Computed values

1. Br1 K3 O1 (P4/mbm): r²SCAN+D4 calculated band gap 1.40 eV
2. Mg1 N1 Sc2 (P6₃/mmc), (112̄0) face, 6.4 Å film: HSE calculated band gap 0.00 eV
3. Ba2 O8 Sr4 Ti1 (I4/mmm): HSE calculated band gap 3.96 eV
4. Al4 Co1 Cu2 Rh1 (Cmm2): GGA-PBEsol calculated band gap 0.00 eV
5. CdZnS2 (P-4m2): MS-B86bl calculated band gap 1.82 eV
6. PbCdSn2S4 (Pm): HISS calculated band gap 0.52 eV
7. NbRh5 (Cmmm): HISS calculated band gap 0.00 eV
8. ordered Cd₀.₈Hg₀.₂Te (Cm), (010) face, 4.6 Å film: HSE calculated band gap 2.54 eV [observed: bulk Cd0.8Hg0.2Te (alloy, F-43m): band gap = 1.05 eV (300 K, optical transmission)]
9. In2CdGeSe4 (I-42m): r²SCAN0 (remark: doubtful) calculated band gap 1.26 eV
10. Ni3 Rh1 (P6₃/mmc), (0001) face, 8.2 Å film: GGA-PBEsol calculated band gap 0.00 eV
11. Cd2 Hg1 Te3 (Cc), (010) face, 13.8 Å film: optB88-vdW calculated band gap 0.84 eV
12. Ni1 Po1 (P6₃/mmc), (101̄0) face, 14.4 Å film: LDA calculated band gap 0.00 eV